cubic strontium titanate by DD-r²SCANH => calculated energy band gap 3.60 eV [experimental value: band gap 3.2 eV (bulk)]
Cu$_{4}$Ti$_{3}$Si$_{2}$ (P$\bar{6}$2m) by HISS => calculated energy band gap 0.00 eV
RhLaAsF (P4/nmm) by r2SCAN => calculated energy band gap 0.00 eV
rocksaline WMgN$_{2}$ by HSE06 => calculated energy band gap 1.62 eV
Ag3Te (Pm-3m) by HSE06 => calculated energy band gap 0.00 eV
Ga2Te5 (C2/m), sheet, 2 layers by HISS => calculated energy band gap 1.33 eV [experimental value: Ga2Te5 (I4/m): smallest direct gap 1.36 eV (film, optical absorption corrected for scattering)]
InZnAgPd(110) surface (F$\bar{4}$3m), slab thickness = 9.0 Å by WC => calculated energy band gap 0.00 eV
CuTi$_{5}$(100) surface (Cmmm), slab thickness = 6.0 Å by HSE12 => calculated energy band gap 0.00 eV